Crystal  Symmetry  System  experiment  Method  Remark  Result
Zn2SiS4  Fd-3m  -  -  r2SCAN  -  hole mass (harmonic mean over directions) 0.530 m_e; highest zone-centre vibration of the computed cell 435.0 cm⁻¹
nickel silver antimonide Ni$_2$AgSb  Fm$\bar{3}$m  -  -  HSE06  -  density of states within about 0.2 eV of the Fermi level 0.365 states/eV per atom; mean Fermi velocity 8.942 10⁵ m/s
ordered Sn$_{0.1}$Ge$_{0.9}$  Cm  -  -  MACE-MPA-0 (machine-learned potential)  -  elastic Debye temperature 294.9 K
magnesium nickel oxide MgNiO$_2$  I4$_1$/amd  (001) biaxial strain, ε = -1%  -  AM05+SOC  not the ground state  net moment 0.34 μB/atom
intermetallic AgInSn$_2$  Pmm2  -  -  PBEsol  -  lowest optical phonon at the zone centre (negative if imaginary) 31.81 cm⁻¹
ordered Bi$_2$Se$_{0.5}$Te$_{2.5}$  R$\bar{3}$m  -1.6% [1$\bar{1}$00] uniaxial strain  -  rVV10  -  calculated smallest direct gap 0.186 eV
Mo7Cu  P4/mmm  -  -  PBEsol  -  density of states within about 0.2 eV of the Fermi level 0.879 states/eV per atom
intermetallic CrNi$_2$Ag  P4/mmm  5 GPa  -  r2SCAN  without LO-TO splitting  top optical phonon 317 cm-1
AgZn2  P-3m1  on the lattice of PtZn2  -  r2SCAN  -  density of states within about 0.2 eV of the Fermi level 0.244 states/eV per atom; mean Fermi velocity 12.14 10⁵ m/s
CdInPd3Si  R3m  -  -  PET-OMat-S (machine-learned potential)  -  volume 17.1 Å³/atom
intermetallic TiNbMo$_4$  F$\bar{4}$3m  -  -  SevenNet-0 (machine-learned potential)  -  bulk modulus 183 GPa
CuPt-ordered Ga$_{0.5}$Al$_{0.5}$As  -  2 GPa  -  WC  -  volume 22.5 Å³/atom
Ti4Zn  I4/mmm  -  -  vdW-DF3-opt2  -  calculated band gap 0.00 eV
intermetallic SrAuSn$_3$  I4mm  -  -  PBEsol  -  energy of formation -0.48 eV/atom
LuVS4  C2/c  -  -  r²SCAN+SOC  doubtful: it includes the strain energy of another functional's geometry  energy of formation -1.33 eV/atom
sodium strontium gallium fluoride NaSrGaF$_6$  P312  -  -  MS-PBEl  -  volume 15.3 Å³/atom
ZnZr3  Pmm2  -  -  MS1  -  mean Fermi velocity 2.212 10⁵ m/s
CsNaLiTaS$_4$  I$\bar{4}$  -  -  PBEsol  -  mean electron mass 1.30 m_e
intermetallic SrPtAl$_2$  R$\bar{3}$m  -  -  PET-OMat-S (machine-learned potential)  -  volume 23.3 Å³/atom
calcium ruthenium oxide CaRuO$_4$  I4$_1$/a  -  -  r2SCAN  without LO-TO splitting  top optical phonon 835 cm-1
MgCd4Se3Te2  R3m  -  -  PBEsol  -  lowest optical phonon at the zone centre (negative if imaginary) 20.87 cm⁻¹; mean lattice thermal conductivity at 300 K 4.195 W/(m K); lattice thermal conductivity across the c axis at 300 K 4.665 W/(m K); mean lattice thermal conductivity at 300 K with a single isotope of each element 4.268 W/(m K)
lithium ruthenium bromide Li$_2$RuBr$_6$  R$\bar{3}$  -  -  HSE06  -  net moment 0.22 μB/atom
intermetallic HfGa$_2$  P6/mmm  -  HfGa2 (I41/amd): volume 17.36 Å³/atom (diffraction)  r2SCAN  -  volume 17.2 Å³/atom
CdTl4Sb4S  R3m  -  -  HSE06  -  calculated band gap 0.00 eV
intermetallic Pd$_2$In$_3$  P$\bar{3}$m1  +1% [11$\bar{2}$0] uniaxial strain  -  PBEsol  -  calculated band gap 0.00 eV
sodium indium sulfide NaInS$_2$  R3m  -  -  PBEsol  -  hole mass (harmonic mean over directions) 0.727 m_e; shear modulus (Hill average) 23.07 GPa; Young's modulus (Hill average) 60.11 GPa; elastic constant C11 102.5 GPa; elastic constant C12 38.31 GPa
CsCl-type PdCu  -  -1.5% equibiaxial strain in (111), other strain components zero  -  HISS  -  density of states within about 0.2 eV of the Fermi level 0.176 states/eV per atom; mean Fermi velocity 11.05 10⁵ m/s; energy relative to the unstrained cell 7.339 meV/atom; mean in-plane stress, positive in tension -6.003 GPa
tungsten diarsenide  C2/m  +2.4% equibiaxial strain in (010), other strain components zero  -  PET-OMat-S (machine-learned potential)  -  lowest optical phonon at the zone centre (negative if imaginary) 117.1 cm⁻¹
cubic cesium calcium bromide  -  +1% [001] uniaxial strain  -  CHGNet 0.3.0 (machine-learned potential)  -  energy relative to the unstrained cell 0.355 meV/atom; uniaxial stress, positive in tension 0.282 GPa
ZnSiPAs  Cc  -  -  r2SCAN  -  energy of formation -0.34 eV/atom
intermetallic La$_2$PtSn$_3$  Imm2  -  -  PET-OMAD-S (machine-learned potential)  -  lowest optical phonon at the zone centre (negative if imaginary) -59.76 cm⁻¹
bismuth molybdenum nitride BiMoN$_3$  Cmcm  -  -  PET-OMat-S (machine-learned potential)  -  volume 14.7 Å³/atom